Calculated properties

At the DFT-PBE level, rutile SnO2 (space group P42/mnm) (-1% biaxial strain in the (001) plane) shows a volume of 12.5 Å³/atom. Experiment gives unstrained SnO2 (P42/mnm) a volume of 11.92 Å³/atom (diffraction).

According to DFT-r2SCAN, AlRu (space group P6₃/mmc) has a phonon-limited resistivity at 300 K of 4.5 μΩ cm. In experiments on AlRu (Pm-3m), the resistivity is 14.3 μΩ cm (polycrystal, 300 K, van der Pauw).

At the DFT-r2SCAN level, HfScN₂ (space group P4/mmm) (m/n superlattice, m = 1, n = 1) shows a volume of 11.4 Å³/atom.

At the PET-OMat-S (machine-learned potential) level, LiBaF3 (space group Pm-3m) shows a volume of 13.3 Å³/atom.

At the DFT-PBEsol level, AlBN₂ (space group R3m) (under biaxial strain of -0.8% in the (0001) plane) shows a bulk modulus of 266 GPa.

According to DFT-PBE, NaNGeO (space group R3m) has a mean electron effective mass of 0.35 m_e.

According to PET-OMat-S (machine-learned potential), rock-salt LaS (space group Fm-3m) has a volume of 25.4 Å³/atom. When it is measured, the volume is 25.08 Å³/atom (diffraction).

At the GFN1-xTB (tight binding) level, 2H-carborundum (space group P6₃mc) (ε = +2.4% along [0001], all other strain components zero) shows an energy relative to the unstrained cell of 9.130 meV/atom and a uniaxial stress, positive in tension of 10.58 GPa.

According to DFT-PBEsol, GeSi₃ (space group P3m1) (under biaxial strain of -0.8% in the (0001) plane) has a lowest optical phonon at the zone centre (negative if imaginary) of 79.34 cm⁻¹, a mean lattice thermal conductivity at 300 K of 57.79 W/(m K), a lattice thermal conductivity across the c axis at 300 K of 66.14 W/(m K) and a mean lattice thermal conductivity at 300 K with a single isotope of each element of 65.10 W/(m K). Measurements on Si0.75Ge0.25 (alloy, amorphous) find a thermal conductivity of 0.76 W/(m K) (film, differential 3-omega) and a thermal conductivity of 0.76 W/(m K) (298 K, cross-plane, sputtered film).

According to DFT-PBEsol, ScInN₂ (space group R3̄m) has an elastic constant C13 of 101.6 GPa, an elastic constant C33 of 358.0 GPa, an elastic constant C44 of 85.69 GPa, a Poisson's ratio (Hill average) of 0.263, a longitudinal speed of sound in a polycrystal of 7.219 km/s and a transverse speed of sound in a polycrystal of 4.095 km/s.

According to DFT-PBEsol, In2AlN3 (space group P-3m1) (+4.5% shear strain between [0001] and [11-20]) (remark: without LO-TO splitting) has a highest zone-center phonon frequency of 610 cm-1.

At the DFT-PBEsol level, Mg₆Bi₃As (space group Cm) (remark: doubtful: the cell and its end members may not have kept one structure) shows an energy of mixing from Mg3Bi2 and Mg3As2 in the P-3m1 structure of 23.93 meV/atom.

At the PBEsol+D3(BJ) level, CaBe₂P₂ (space group P3̄m1) (remark: doubtful: it includes the strain energy of another functional's geometry) shows a formation energy of -0.78 eV/atom.

At the MACE-MPA-0 (machine-learned potential) level, ZrTi₂NbN₄ (space group P4mm) shows a volume of 10.7 Å³/atom.

According to DFT-PBEsol, NaCl-type hafnium(IV) carbide has a density of states within about 0.2 eV of the Fermi level of 0.145 states/eV per atom, a shear modulus (Hill average) of 192.0 GPa, a Young's modulus (Hill average) of 458.4 GPa, an elastic constant C11 of 542.0 GPa, an elastic constant C12 of 102.8 GPa and an elastic constant C44 of 175.6 GPa. Experimentally, it has a shear modulus of 193 GPa (polycrystal, 298 K, C/Hf 0.967, adjusted to zero porosity), a Young's modulus of 400 GPa (293 K), a C11 of 500 GPa (B1 NaCl, 298 K), a C12 of 114 GPa (B1 NaCl, 298 K) and a C44 of 180 GPa.

At the DFT-PBEsol level, wurtzite ZnO (space group P63mc) (at 8 GPa) shows a change in volume of -4.755 %.